r2SCAN meta-GGA gives a (001) slab of TbAgGa2 (Pnma, no. 62) a surface energy per unit area of 1.30 J/m2.
G0W0 with spin-orbit coupling gives HgZn2Te2Se (Cmc21) a calculated VBM–CBM gap of 1.37 eV.
HSE06 hybrid DFT gives Cd3Ga2Te6 (C2, no. 5) a calculated VBM–CBM gap of 1.50 eV.
r2SCAN meta-GGA predicts that Fe4Ni3 (I4/mmm, no. 139) has a calculated density of 8.41 g/cm^3, an energy above the convex hull of competing phases of 11 meV per atom, an energy of cohesion of 4.74 eV atom⁻¹ and a N(E_F) of 0.63 per eV per atom.
r2SCAN meta-GGA gives Cs3TlF6 (I4/mmm) an average volume per atom of 24.4 Å³/atom. Experiment gives it a volume of 22.22 Å³/atom (diffraction).
PET-MAD corrected by r2SCAN, by classical dynamics gives ScNi2Si2 (I4/mmm, no. 139) (temperature: 1600) an average coefficient of linear thermal expansion between 300 K and 1600 K from MD simulations using a DFT-corrected machine-learning potential of 13.0 ppm/K.
r2SCAN with independent particles and G0W0's gap gives Mg6GeO8 (Fm-3m, no. 225) (gap: G0W0, wavelength: 150, thickness: 500) a spread in the absorption edge across light polarizations of 0.00 eV, an α at λ = 150 nm of 12.70 per μm, a photovoltaic efficiency limit for an absorber thickness of 500 nm of 0.0 %, an ε_∞ (IPA) of 2.70 and an Abbe number V_d of 86.4.
r2SCAN+rVV10 predicts that SbSiTe3 (R-3, no. 148) has a formation energy from the elements of -0.14 eV atom⁻¹.
r2SCAN0 predicts that anti-Ruddlesden-Popper Sr4Sb2O (I4/mmm) has a calculated VBM–CBM gap of 2.39 eV.
r2SCAN+rVV10 predicts that Hf15SiO32 (P1, no. 1) has a formation energy from the elements of -3.77 eV atom⁻¹.
r2SCAN+rVV10 predicts that Sb2TeSe2 (C2/m, no. 12) has a shear modulus of 17 GPa and an E of 42 GPa.
r2SCAN meta-GGA predicts that Ta2GaN (P63/mmc, no. 194) has an average volume per atom of 13.6 Å³/atom.
the RPA on formation and cohesion (on r2SCAN's orbitals) gives chalcopyrite LiAlTe2 an E_coh (RPA) of 3.19 eV atom⁻¹ and a RPA energy of formation ΔE_f of -0.91 eV atom⁻¹.
r2SCAN meta-GGA gives CaNi2Ga3 (Cmcm, no. 63) a bulk modulus K of 96 GPa.
r2SCAN meta-GGA gives Sc6Co2Sn (Immm, no. 71) a calculated VBM–CBM gap of 0.00 eV.
derived from diffusion Monte Carlo on cohesion (with LDA's fixed nodes) and from the RPA on formation and cohesion (on r2SCAN's orbitals) predicts that SrBe2N2 (I4/mcm) has an amount by which the random phase approximation underestimates the cohesive energy of 0.13 eV atom⁻¹.
r2SCAN meta-GGA gives a (001) slab of Zr5BN4 (I4/m, no. 87) an E_vac − E_F of 2.62 eV.
r2SCAN+rVV10 predicts that H3PO4 (R3, no. 146) has a net spin moment of 0.00 μ_B/atom.
r2SCAN meta-GGA predicts that a (101) slab of La6Ir2O (P21/c, no. 14) has an E_vac − E_F of 2.77 eV.
r2SCAN meta-GGA predicts that a (111) slab of Co2InGe (Fm-3m, no. 225) has a surface energy per unit area of 0.87 J/m2.
r2SCAN meta-GGA predicts that Na2NiH5 (P4/nmm, no. 129) has an average volume per atom of 10.8 Å³/atom.
r2SCAN meta-GGA gives CdSb2 (I4122) a calculated density of 6.11 g/cm^3, an energy above the convex hull of competing phases of 8 meV per atom and an energy of cohesion of 2.11 eV atom⁻¹.
r2SCAN meta-GGA predicts that double perovskite Ba2CaMoO6 has a shear modulus of 69 GPa and an E of 173 GPa.
r2SCAN meta-GGA gives Ca2FePdO6 (P21/c, no. 14) a bulk modulus K of 172 GPa.
r2SCAN+rVV10 predicts that AlGeTe (R-3m, no. 166) has a calculated density of 4.47 g/cm^3, an energy above the convex hull of competing phases of -36 meV per atom and an energy of cohesion of 3.77 eV atom⁻¹.
r2SCAN+rVV10 gives Ga8BiAs7 (F-43m, no. 216) a calculated density of 5.70 g/cm^3, an energy above the convex hull of competing phases of 37 meV per atom and an energy of cohesion of 3.36 eV atom⁻¹.
diffusion Monte Carlo on cohesion (with LDA's fixed nodes, against r2SCAN) predicts that ordered Sr0.5Ca0.5CO3 (Pmc21, no. 26) has a DMC correction to E_coh of -0.07 eV atom⁻¹.
vdW-DF-cx gives rhombohedral Bi2Te3 (R-3m) a formation energy from the elements of -0.22 eV atom⁻¹. As measured, it has a formation enthalpy of -77.4 kJ/mol (298 K).
r2SCAN meta-GGA gives AuPO4 (C2/c) an average volume per atom of 14.2 Å³/atom.
HSE06 hybrid DFT predicts that CdGeP2 chalcopyrite has a calculated direct gap E_g^dir of 1.68 eV, a calculated density of 4.56 g/cm^3 and an energy above the convex hull of competing phases of -13 meV per atom. In the lab, it shows a band gap of 1.8 eV and a density of 4.48 g/cm³ (chalcopyrite).
HSE06 with spin-orbit coupling gives Zr2CuSb3 (P-4m2, no. 115) a SOC-induced band gap narrowing (HSE06) of 0.00 eV.
a learned potential (on structures that it relaxed and DFT didn't) gives NaP4N7 (C2/c, no. 15) (ion: Na, by: vacancy, directions: 1) a Na vacancy migration barrier along the lowest-energy path (machine-learning potential) of 2.55 eV.